How well do first-principles methods describe CrNiP (Pnma)?

Net moment. Calculations give 0 μB/atom with GGA-PBE and 1.003 μB/atom with r²SCAN. Experiment gives 0.272 μB/atom (with 9.7% by weight of a second CrNiP phase, at 4.2 K, from an Arrott plot of magnetisation, on a polycrystal).